First-principles data

Measurements on TlNi2S2 (I4/mmm) find a volume of 18.36 Å³/atom (diffraction).
Task: estimate the DFT-r2SCAN result for tetragonal TlNi2S2 in I4/mmm.
Answer: volume 18.3 Å³/atom